Within r²SCAN, Ba₂Al₂O₅ (space group No. 123) is found to have an effective mass of electrons of 0.68 m₀.
YAl₃B₂N₆ (space group No. 156) (under an applied pressure of 10 GPa) was studied in HSE06@PBE, where its calculated VBM–CBM gap equals 2.81 eV.
Sc₂Hg₃Sb₄ (space group No. 215) (uniaxial [110] strain of +2.4%) was studied in HSE, where its calculated direct gap Eg,dir equals 1.045 eV.
Ba₃As₂Bi (space group No. 189) was studied in PET-OMat-S+D3(BJ) (machine-learned potential), where its ΔHf equals -0.92 eV atom⁻¹.
MgCuZn2Se4 (space group I-42m) was studied in GGA-PBEsol, where its calculated VBM–CBM gap equals 0.00 eV.
Ti₃Ge (space group No. 223) was studied in GGA-PBEsol (remark: doubtful: two programs disagree under PBEsol), where its k at 589 nm equals 3.024.
Within SCAN+rVV10, LuMn₂Si₂ (space group No. 139) (remark: doubtful: it includes the strain energy of another functional's geometry) is found to have a ΔHf of -0.62 eV atom⁻¹.
Within WC, Ni4Sn3Bi (space group Cm) is found to have a V/N of 17.3 Å³/atom.
Within MS0, LiVOsSn (space group No. 216) is found to have an effective mass of electrons of 0.70 m₀.
Within GAM, Ir₃AgCu₄ (space group No. 8) (under biaxial strain of +1% in the (001) plane) is found to have an average DOS within approximately ±0.2 eV of the Fermi level of 1.093 states/eV per atom.
Within TPSSh, BaSrTe₂ (space group No. 123) is found to have a calculated direct gap Eg,dir of 2.268 eV.
VSi₂ (space group No. 139) was studied in PET-OMat-S (machine-learned potential), where its VRH shear modulus G equals 100.9 GPa, its Young's modulus (Voigt–Reuss–Hill average) equals 252.2 GPa, its C11 equals 225.9 GPa, its C12 equals 184.0 GPa, its C13 equals 96.81 GPa and its C33 equals 304.7 GPa. As measured, VSi2 (P6222) has a shear modulus of 147.9 GPa (single crystal, Hill average of measured single-crystal elastic constants) and a Young's modulus of 331 GPa.